First-principles data

crystal & space group & functional & remark & E_form [eV per atom] & measured \\
\hline
NiSn2 & I4/mcm & GGA-PBEsol & - & -0.19 & - \\
ZrSiC2 & Pmm2 & MACE-MPA-0 (machine-learned potential) & - & 0.36 & - \\
GaSb & Fm-3m & GGA-PBEsol & - & 0.02 & GaSb (F-43m): formation enthalpy = -41.9 kJ/mol, or -0.217 eV per atom \\
BaCuZn3 & Pm-3m & HSE & - & -0.08 & - \\
Ca3Au2AgAl3 & P-62m & r²SCAN & - & -0.57 & - \\
Ag2As2SeS & Pc & TM & doubtful: it includes the strain energy of another functional's geometry & 0.05 & - \\
In4Hf2GeO12 & P1 & r²SCAN & - & -2.45 & - \\
BeCdHgSe₃ & P3m1, #156 & LDA & - & -0.42 & - \\
Ti3Ru4Ni2Al3 & P3m1 & OFR2 & doubtful: it includes the strain energy of another functional's geometry & -0.75 & - \\
ordered Mg₀.₅Cd₀.₅In₂Se₄ & R3m, #160 & r²SCAN & - & -0.79 & - \\
AgCu₂In₄ & R3̄m, #166 & r2SCAN+SOC & - & -0.03 & - \\
At₂Sr & P3̄m1, #164 & r2SCAN+D3(BJ) & - & -1.96 & - \\
LaPb & Pm3̄m, #221 & RPA@r2SCAN & - & -0.51 & - \\
CH₆F₆N₃P & R3̄m, #166 & MS-B86bl & doubtful: it includes the strain energy of another functional's geometry & -1.19 & - \\
CSi4 & Imm2 & LDA & doubtful: it includes the strain energy of another functional's geometry & 0.17 & - \\
ordered Sn₀.₃Ge₀.₄Si₀.₃ & Imm2, #44 & r²SCAN & - & 0.10 & - \\
Ir₅Ti & F4̄3m, #216 & HSE & doubtful: it includes the strain energy of another functional's geometry & 0.11 & - \\
Mn3CoPd2 & P4/mmm & PET-OMat-S (machine-learned potential) & - & -0.14 & - \\
AgIn₂LiTe₄ & Aem2, #39 & r²SCAN & doubtful: it includes the strain energy of another functional's geometry & -0.55 & - \\
Al₂NP & Pmma, #51 & r2SCAN+D3(BJ) & - & -0.76 & - \\
Cu₂LuMg & Cmcm, #63 & HSE & - & -0.14 & - \\
CdIn₄P₄Se & R3m, #160 & GGA-PBEsol & - & -0.26 & - \\
AuO₈RbS₂ & P1̄, #2 & HSE & - & -1.31 & - \\
CCrWZr & P6̄m2, #187 & r²SCAN & - & 0.12 & - \\